r2SCAN meta-GGA predicts that Mg2As2O7 in P-1 (remark: doubtful) has a harmonic average of the effective mass of holes over crystal directions of 3.939 m_e.

r2SCAN meta-GGA gives Au3PS4 in P-43m an enthalpy of formation of 0.04 eV per atom.

DFT (PBEsol) gives Ba2CoZnN in P4/mmm a lowest optical-branch frequency at the BZ center (negative for an imaginary mode) of 31.50 cm^-1.

N12 gives PbZrO3 in R-3c a V/N of 13.9 Å^3/atom. In experiments on PbZrO3 (Pbam), the volume is 14.25 Å³/atom (300 K, diffraction).

r²SCAN+D3(BJ) gives LuInCl6 in C2/m a calculated electronic band gap of 4.30 eV.

DFT (PBEsol) predicts that Nb2Fe2In in P4/mbm has an enthalpy of formation of -0.04 eV per atom.

r²SCAN+D3(BJ)-ATM predicts that ScRuZn5 in P4/mmm (-2.4% biaxial strain in the (001) plane) has a DOS near E_F (about ±0.2 eV) of 0.580 states/eV per atom, a strain energy per atom of 5.201 meV/atom and an average in-plane normal stress (+ tensile, − compressive) of -1.789 GPa.

B1WC gives PbHfS3 in R3c (-2.4% biaxial strain in the (0001) plane, other dimensions held) a calculated smallest direct gap of 2.076 eV.